intermetallic IrInBi (110) surface [No. 216], 9.1 Å slab
functional: PW91
density of states within about 0.2 eV of the Fermi energy: 0.554 states/eV per atom

Ge2SbAuTe5 [No. 156]
functional: PBEsol
density of states within about 0.2 eV of the Fermi energy: 0.626 states/eV per atom

NiSi (nickel silicide), film with its surfaces parallel to the (001) planes, approximately 8 Å thick, with Co on the outermost Ni sites
functional: PBE
density of states within about 0.2 eV of the Fermi energy: 0.436 states/eV per atom

1T-TiSe2 [P-3m1], sheet, 2 layers
functional: rev-vdW-DF2
density of states within about 0.2 eV of the Fermi energy: 0.288 states/eV per atom

ω-Zr [P6/mmm]
functional: AM05
density of states within about 0.2 eV of the Fermi energy: 1.004 states/eV per atom
average vF: 3.266 10⁵ m/s

CoTe2 (cobalt telluride) [No. 205], (110) surface plane, 4.4 Å slab
functional: PBE
density of states within about 0.2 eV of the Fermi energy: 0.920 states/eV per atom

α-Bi (11-20) surface, 9.2 Å slab
functional: PBEsol
remark: doubtful
density of states within about 0.2 eV of the Fermi energy: 0.243 states/eV per atom

Sn2Si3C2Ge3 [R3m]
functional: LDA
remark: doubtful
density of states within about 0.2 eV of the Fermi energy: 0.157 states/eV per atom

delta-SnAu
functional: LDA
density of states within about 0.2 eV of the Fermi energy: 0.314 states/eV per atom
average vF: 11.69 10⁵ m/s

MnP-type PtGe (001) surface [No. 62], 6.1 Å slab
functional: LDA
density of states within about 0.2 eV of the Fermi energy: 0.435 states/eV per atom

PbSiGe2 (11-20) surface [No. 160], 8.3 Å slab
functional: PBE+rVV10L
remark: doubtful
density of states within about 0.2 eV of the Fermi energy: 0.222 states/eV per atom

Ga2Al3 [Immm]
functional: AM05
density of states within about 0.2 eV of the Fermi energy: 0.392 states/eV per atom

FePTe3 [No. 12], two-dimensional (2D) nanosheet, 2-layer stack
functional: PBEsol
remark: doubtful: the average over energy may be far from the value at the Fermi level itself, and can even change the other way
density of states within about 0.2 eV of the Fermi energy: 0.501 states/eV per atom

B2 ZnCu (110) surface, 6.2 Å slab
functional: optB88-vdW
density of states within about 0.2 eV of the Fermi energy: 0.364 states/eV per atom

intermetallic NbCd3 (111) surface [No. 221], 12.2 Å slab
functional: RPBE
density of states within about 0.2 eV of the Fermi energy: 1.060 states/eV per atom

NbS2 (niobium sulfide) [No. 186]
functional: r²SCAN
density of states within about 0.2 eV of the Fermi energy: 0.539 states/eV per atom

Ta2Nb3CN4 [I4/mmm], (110) surface, 8.8 Å film
functional: PBEsol
density of states within about 0.2 eV of the Fermi energy: 0.475 states/eV per atom

hcp Ag (0001) surface, 12.0 Å slab
functional: PBE
density of states within about 0.2 eV of the Fermi energy: 0.296 states/eV per atom

L12 GaFe3
functional: PBE
density of states within about 0.2 eV of the Fermi energy: 0.428 states/eV per atom
average vF: 2.880 10⁵ m/s
spin polarization around the Fermi energy: -39.82 %
maximum local spin moment: 2.358 μ_B
experiment: GaFe3 (Fm-3m): ordered moment 1.7 μB (for Fe)

ZrWC2 (zirconium tungsten carbide) [No. 187]
functional: PBEsol
density of states within about 0.2 eV of the Fermi energy: 0.176 states/eV per atom
average vF: 5.037 10⁵ m/s
polycrystalline shear modulus in the Voigt-Reuss-Hill approximation: 162.0 GPa
E_VRH: 413.6 GPa
C11: 555.5 GPa
C12: 192.7 GPa

delta-TiH2 (110) surface, 10.8 Å slab
functional: AM05
density of states within about 0.2 eV of the Fermi energy: 0.533 states/eV per atom

TiTaAlC [P-3m1]
functional: PBE
density of states within about 0.2 eV of the Fermi energy: 0.282 states/eV per atom

intermetallic CaEu (11-20) surface [No. 187], 11.7 Å slab
functional: r²SCAN
remark: doubtful
density of states within about 0.2 eV of the Fermi energy: 0.957 states/eV per atom
spin polarization around the Fermi energy: 20.86 %

epsilon-Hf3N2 (11-20) surface, 6.4 Å slab
functional: r²SCAN
density of states within about 0.2 eV of the Fermi energy: 0.644 states/eV per atom

Zn2C [P42/mnm]
functional: optB86b-vdW
density of states within about 0.2 eV of the Fermi energy: 0.095 states/eV per atom

intermetallic Ir3Rh (100) surface [No. 139], 7.6 Å slab
functional: PBEsol
density of states within about 0.2 eV of the Fermi energy: 1.575 states/eV per atom

Ni3Te2 (nickel telluride) [No. 11], (010) surface plane, 5.7 Å slab
functional: r²SCAN
density of states within about 0.2 eV of the Fermi energy: 0.836 states/eV per atom

B2 OsTi (110) surface, 6.5 Å slab
functional: PBE
density of states within about 0.2 eV of the Fermi energy: 0.833 states/eV per atom

VNiP (vanadium nickel phosphide) [No. 216], (110) surface plane, 3.8 Å slab
functional: PBE
density of states within about 0.2 eV of the Fermi energy: 1.156 states/eV per atom
spin polarization around the Fermi energy: 90.50 %
maximum local spin moment: 1.983 μ_B

Lu2InAl2As (lutetium indium aluminum arsenide) [No. 38]
functional: PBE
density of states within about 0.2 eV of the Fermi energy: 0.303 states/eV per atom
polycrystalline shear modulus in the Voigt-Reuss-Hill approximation: 35.90 GPa
E_VRH: 92.36 GPa

SnMoS4 (tin molybdenum sulfide) [No. 59], two-dimensional (2D) nanosheet, 1 layer thick
functional: PBE+D3(BJ)
density of states within about 0.2 eV of the Fermi energy: 0.359 states/eV per atom

YPt2Si2 (yttrium platinum silicide) [No. 129], (100) surface plane, 6.3 Å slab
functional: rev-vdW-DF2
density of states within about 0.2 eV of the Fermi energy: 0.710 states/eV per atom